Computed values

Q: What does HSE06+D3 give for P<sub>2</sub>Se<sub>6</sub>Sn<sub>2</sub> (P2<sub>1</sub>/c)?
A: The cell length a is 6.699 Å, the b is 7.565 Å, the c lattice constant is 11.499 Å and the angle β between lattice vectors a and c is 124.63 deg.
Experiment gives P2Se6Sn2 (P21/c) a = 6.81, b = 7.679, c = 11.706 Å (diffraction structure determination, on the paper's own axes).

Task: estimate the HSE06 result for KO<sub>6</sub>Os<sub>2</sub> (Fd-3m).
Answer: cell length a 10.077 Å
In the lab, it shows a = 10.101 Å (cubic beta-pyrochlore, X-ray diffraction).

Q: What does r2SCAN give for ClInS<sub>4</sub>Sb<sub>2</sub> (C2/m)?
A: The cell length a is 20.290 Å, the b is 3.865 Å, the c lattice constant is 11.783 Å and the angle β between lattice vectors a and c is 119.02 deg.
Experiment gives ClInS4Sb2 (C2/m) a = 19.877, b = 3.852, c = 11.484 Å (293 K, X-ray diffraction, on the paper's own axes).

Q: What does revPBE+D3 give for AlSc<sub>2</sub> (P6<sub>3</sub>/mmc)?
A: The cell length a is 4.811 Å and the c lattice constant is 6.026 Å.
When it is measured, a = 4.888, c = 6.166 Å (Ni2In type, powder, X-ray diffraction).

Task: estimate the PBEsol result for Ba2CuTeO6 (C2/m).
Answer: cell length a 10.258 Å, b 5.677 Å, c lattice constant 10.153 Å and angle β between lattice vectors a and c 107.65 deg

Task: estimate the RPBE result for tetragonal AuBr<sub>3</sub>Cs perovskite (I4/mmm).
Answer: cell length a 8.418 Å and c lattice constant 12.549 Å
When it is measured, a = 7.759, c = 11.308 Å (tetragonal distorted perovskite, powder X-ray diffraction).

Q: What does AM05 give for Ru2MnGe (Fm-3m)?
A: The cell length a is 5.918 Å.
In the lab, Ru2MnGe (Fm-3m) shows a = 5.985 Å (L21, 298 K).

Task: estimate the vdW-DF2 result for Li (Im-3m).
Answer: cell length a 3.393 Å
When it is measured, a = 3.51 Å.

Task: estimate the HSEsol result for beta-Mo<sub>2</sub>N.
Answer: cell length a 4.180 Å and c lattice constant 7.927 Å
When it is measured, a = 4.21, c = 8.06 Å (tetragonal).

Q: What does rev-vdW-DF2 give for CrB-type NbB (Cmcm)?
A: The cell length a is 3.297 Å, the b is 8.731 Å and the c lattice constant is 3.163 Å.
Experiment gives it a = 3.298, b = 8.724, c = 3.166 Å (diffraction, on the paper's own axes).

Q: What does vdW-DF2 give for alpha-BeH<sub>2</sub>?
A: The cell length a is 4.302 Å, the b is 9.325 Å and the c lattice constant is 7.754 Å.
Experimentally, it has a = 4.16, b = 9.082, c = 7.707 Å (diffraction, on the paper's own axes).

Task: estimate the PBEsol result for CrCuO<sub>2</sub> (R-3m).
Answer: cell length a 2.895 Å and c lattice constant 17.256 Å
Experimentally, it has a = 2.976, c = 17.11 Å (delafossite, 300 K, hexagonal setting, diffraction).

Task: estimate the r2SCAN+rVV10 result for 2-MnP<sub>4</sub>.
Answer: cell length a 5.087 Å, b 5.802 Å, c lattice constant 5.834 Å, α 107.23 deg, angle β between lattice vectors a and c 115.90 deg and unit cell angle ∠(a, b) 93.78 deg
Experiment gives it a = 5.861, b = 5.104, c = 5.836 Å (diffraction, on the paper's own axes).

Q: What does AM05 give for Nowotny–Juza LiPZn?
A: The cell length a is 5.671 Å.
When it is measured, a = 5.756 Å (powder).

Task: estimate the optB86b-vdW result for Sn<sub>3</sub>Zr<sub>5</sub> (P6<sub>3</sub>/mcm).
Answer: cell length a 8.483 Å and c lattice constant 5.758 Å
As measured, Sn3Zr5 (P63/mcm) has a = 8.461, c = 5.777 Å (hexagonal Mn5Si3-type, powder XRD Rietveld refinement).

Q: What does vdW-DF-cx give for Nb2AlC MAX phase (P63/mmc)?
A: The cell length a is 3.095 Å and the c lattice constant is 13.890 Å.
As measured, Nb2AlC (P63/mmc) has a = 3.1, c = 13.8 Å (MAX phase).

Q: What does PBE give for scheelite-type BaMoO<sub>4</sub>?
A: The cell length a is 5.659 Å and the c lattice constant is 12.938 Å.
In experiments on it, a = 5.62, c = 12.82 Å (scheelite, X-ray diffraction).

Task: estimate the r2SCAN+rVV10 result for HgTe (F-43m).
Answer: cell length a 6.526 Å
Measurements on it find a = 6.463 Å (zincblende, 300 K).

Task: estimate the PBE0 result for chalcopyrite CuAlS2 (I-42d).
Answer: cell length a 5.335 Å and c lattice constant 10.477 Å
As measured, it has a = 5.32, c = 10.43 Å (chalcopyrite, 298 K).

Q: What does vdW-DF3-opt2 give for C15 LaRu<sub>2</sub>?
A: The cell length a is 7.653 Å.
In the lab, it shows a = 7.704 Å (powder, 293 K, X-ray diffraction).

Task: estimate the PBE0 result for NiNb2O6 (Pbcn).
Answer: cell length a 14.062 Å, b 5.694 Å and c lattice constant 5.009 Å
In experiments on it, a = 14.022, b = 5.675, c = 5.015 Å (diffraction, on the paper's own axes).

Task: estimate the MS2 result for HI<sub>3</sub>O<sub>9</sub>Sr (P2<sub>1</sub>/c).
Answer: cell length a 7.060 Å, b 16.183 Å, c lattice constant 7.372 Å and angle β between lattice vectors a and c 93.29 deg

Task: estimate the r2SCAN+D3 result for B<sub>4</sub>Nd (P4/mbm).
Answer: cell length a 7.213 Å and c lattice constant 4.105 Å
Experimentally, it has a = 7.219, c = 4.102 Å (tetragonal).

Q: What does r2SCAN+rVV10 give for hexagonal Fe<sub>2</sub>P?
A: The cell length a is 5.770 Å and the c lattice constant is 3.392 Å.
As measured, Fe2P (P-62m) has a = 5.864, c = 3.456 Å (Fe2P type).

Q: What does PBE+D3 give for MoSi2-type Al<sub>2</sub>Os?
A: The cell length a is 3.152 Å and the c lattice constant is 8.262 Å.
Experiment gives Al2Os (I4/mmm) a = 3.162, c = 8.302 Å.

Task: estimate the PBE+D3 result for MnP-type IrSi (Pnma).
Answer: cell length a 5.540 Å, b 3.207 Å and c lattice constant 6.283 Å
In experiments on it, a = 5.558, b = 3.211, c = 6.273 Å (diffraction, on the paper's own axes).

Q: What does BLYP give for BaGa2Ge2O8 (P21/c)?
A: The cell length a is 8.964 Å, the b is 10.174 Å, the c lattice constant is 9.627 Å and the angle β between lattice vectors a and c is 90.40 deg.

Task: estimate the r2SCAN0 result for Ba3InS4Cl (I4/mcm).
Answer: cell length a 8.391 Å and c lattice constant 14.439 Å
In the lab, it shows a = 8.361, c = 14.381 Å (296 K, diffraction).

Q: What does LDA give for BiGeRbS<sub>4</sub> (P2<sub>1</sub>/c)?
A: The cell length a is 6.488 Å, the b is 6.632 Å, the c lattice constant is 17.401 Å and the angle β between lattice vectors a and c is 108.07 deg.

Q: What does r2SCAN+D3 give for BaNd<sub>2</sub>O<sub>10</sub>Ti<sub>3</sub> (P2<sub>1</sub>/m) (remark: it relaxed far from the starting structure)?
A: The cell length a is 7.675 Å, the b is 7.602 Å, the c lattice constant is 14.395 Å and the angle β between lattice vectors a and c is 97.58 deg.

Task: estimate the HSEsol result for D03 Fe<sub>3</sub>Ga (Fm-3m).
Answer: cell length a 5.835 Å
Measurements on it find a = 5.812 Å.

Task: estimate the AM05 result for PrNi5 (P6/mmm).
Answer: cell length a 4.900 Å and c lattice constant 3.911 Å
Experiment gives it a = 4.94, c = 3.97 Å (D2d).